Computed values

1. LuBa₂SbO₆(100) (Fm3̄m, #225): band alignment in G0W0 (on r2SCAN's bands) (remark: from the mean of two faces 1.5 eV apart) E_vac − E_VBM (G0W0, lowest-energy surface) 6.37 eV, electron affinity from one-shot GW 0.30 eV
2. Sn₈Mg₈Sb₁₅P (C2, #5): HSEsol magnetic moment per atom 0.0 μB per atom
3. Zr2SnC MAX phase (P63/mmc): r²SCAN modulus of rigidity 87 GPa, modulus of elasticity 215 GPa [measured: Young's modulus = 178 GPa (211 MAX phase)]
4. Ga₂Ba₃O₆ (I4/mmm, #139): r²SCAN magnetic moment per atom 0.0 μB per atom
5. Ga₂Sr₃O₆ (I4/mmm, #139): a calculation of effective masses (r2SCAN on HSE06's structure, without spin-orbit coupling) electron density-of-states effective mass 0.43 m0, density of states effective mass of holes m_dh 2.26 m0, ⟨m_h*⟩ 1.24 m0, closest approach in energy of the next band to the lowest conduction band in the vicinity of the CBM 1.55 eV, lightest principal electron mass 0.32 m0, effective electron mass m_n* in the direction of largest mass 0.90 m0
6. NaKO (P4/nmm, #129): r²SCAN atomic volume 16 Å³/atom
7. spinel In₂ZnO₄ (Fd3̄m, #227): DD-r2SCANH with spin-orbit coupling difference between the lowest direct and fundamental band gaps (E_dir − E_g) in DD-r2SCANH 0.02 eV
8. WBi₂O₆ (Aea2, #41): r2SCAN+rVV10 atomic volume 14 Å³/atom [measured: WBi2O6 (Pca21): volume = 13.53 Å³/atom (296 K, diffraction)]
9. Sn₅Zr₅O₁₄ (P1, #1): r2SCAN+U+rVV10 B_0 91 GPa
10. BaAs₃ (C2/m, #12): r2SCAN+rVV10 B_0 42 GPa
11. Ho2MgTe4 (Fd-3m), interstitial H: the study of a defect in DD-RSH-CAM (with r2SCAN+rVV10's lattice and size correction) DD-RSH-CAM formation energy of H_i⁺ at the VBM referenced to H₂ gas 0.85 eV
12. L21 Ni₂MgSb(331), spin-restricted: GGA-PBEsol (remark: perhaps lowered by a distortion) surface formation energy 1.0 J m⁻²
13. L21 InTiNi₂: GGA-PBEsol atomic volume 14 Å³/atom
14. PbBa₂O₄(001) (Pbam, #55): r²SCAN surface formation energy 0.6 J m⁻²
15. SnCu₂BaSe₄ (Ama2, #40): HSE06 computed min. direct gap 1.57 eV, computed E_g (with SOC) 1.50 eV [measured: band gap = 1.72 eV (powder)]
16. MgAl2Se4 (I-4), (103) surface: r2SCAN+rVV10 surface formation energy 0.8 J m⁻²